Crystal	Space group	Case	Functional	Remark	Highest phonon wavenumber at q = 0 (without LO–TO splitting) [cm^-1]	measured
MoS2	-	sheet, -1.6% uniaxial strain in its plane, at right angles to a shortest lattice vector	LDA	without LO-TO splitting	481	-
monoclinic Pt3NiGe2Si2	Pm, monoclinic	-	PET-OMat-S (machine-learned potential)	without LO-TO splitting	412	-
LiBiO3	R-3c	-	MACE-MPA-0 (machine-learned potential)	without LO-TO splitting	635	-
zinc-blende AlN	-	-	r2SCAN	without LO-TO splitting	663	AlN (F-43m): highest zone-centre phonon = 646 cm⁻¹ (film, infrared spectroscopic ellipsometry)
rhombohedral GaInPSb	R3m, rhombohedral	-0.8% uniaxial strain along [0001]	PBEsol	without LO-TO splitting	334	-
trigonal GaAlN2	P3m1, trigonal	-3% biaxial strain in the (0001) plane	PBEsol	without LO-TO splitting	728	-
trigonal In6GaAlN8	P3m1, trigonal	-	GFN1-xTB (tight binding)	without LO-TO splitting	490	-
FeSi-type OsSi	-	+2% biaxial strain in the (111) plane, other dimensions held	MACE-MPA-0 (machine-learned potential)	without LO-TO splitting	486	-
HfZrN2	P4/mmm	-	LDA	without LO-TO splitting	539	-
gamma-Si3N4	Fd-3m, cubic	at 1.5 GPa	PBEsol	without LO-TO splitting	960	Si3N4 (beta, P63/m) at ambient pressure: highest zone-centre phonon = 1045 cm⁻¹ (ceramic, 300 K, micro-Raman)
h-BN	P63/mmc, hexagonal	+2% biaxial strain in the (0001) plane	rev-vdW-DF2	without LO-TO splitting	1239	unstrained BN (hexagonal layered (h-BN), P63/mmc): highest zone-centre phonon = 1365 cm⁻¹ (powder, Raman spectroscopy)
rhombohedral Al2PAs	R3m, rhombohedral	-	PBE	without LO-TO splitting	432	-
rhombohedral MgSiN2	R3m, rhombohedral	-	PBEsol	without LO-TO splitting	1045	MgSiN2 (wurtzite-derived orthorhombic, Pna21): highest zone-centre phonon = 1026 cm⁻¹ (powder, Raman)
orthorhombic ZrMo2NbN4	Cmmm, orthorhombic	-	PET-MAD-S 1.6 (machine-learned potential)	without LO-TO splitting	520	-
tetragonal Ge2TiSnO6	P4mm, tetragonal	-	PBEsol	without LO-TO splitting	868	-
Li3OBr antiperovskite	-	-	r2SCAN	without LO-TO splitting	482	-